## W2MoGe2Si4 (Cm, No. 8), -4.5% [010] uniaxial strain
DFT (PBEsol) results
mean density of states in a window of roughly ±0.2 eV centred on EF: 0.205 states/eV per atom
strain energy: 33.60 meV atom⁻¹
uniaxial stress σ (positive in tension): -16.94 GPa

## ScNbCo2Sn2 (R3m, No. 160)
rSCAN results
mean density of states in a window of roughly ±0.2 eV centred on EF: 1.035 states/eV per atom

## Co4GeSi (P-6m2, No. 187)
r2SCAN meta-GGA results
mean density of states in a window of roughly ±0.2 eV centred on EF: 0.851 states/eV per atom

## MoReS4 (Cm), +1.2% uniaxial strain along [010]
DFT (PBEsol) results
mean density of states in a window of roughly ±0.2 eV centred on EF: 0.472 states/eV per atom

## LaIn3 (Pm-3m)
DFT (PBEsol) results
mean density of states in a window of roughly ±0.2 eV centred on EF: 0.525 states/eV per atom

## Li2AgP (P63/mmc, No. 194), 1.5 GPa
r2SCAN meta-GGA results
mean density of states in a window of roughly ±0.2 eV centred on EF: 0.060 states/eV per atom

## Cu
r2SCAN meta-GGA results
mean density of states in a window of roughly ±0.2 eV centred on EF: 0.286 states/eV per atom
mean magnitude of the group velocity on the Fermi surface: 11.39 10⁵ m/s
arithmetic mean of the Voigt and Reuss shear moduli: 57.44 GPa
Young's modulus (Voigt–Reuss–Hill average): 154.2 GPa
C11: 200.8 GPa
C12: 143.7 GPa
lab value: shear modulus = 48.3 GPa (293 K, 99.9% purity), Young's modulus = 124 GPa (bulk), C11 = 168.4 GPa (single crystal, 300 K), C12 = 123.9 GPa (single crystal, 293 K, adiabatic)

## LaSb2NiO6 (R3, No. 146), 7.5 GPa
DFT (PBEsol) results
mean density of states in a window of roughly ±0.2 eV centred on EF: 0.411 states/eV per atom
spin polarization ratio near the Fermi energy: -10.14 %
max. atomic spin moment ms: 1.489 μ_B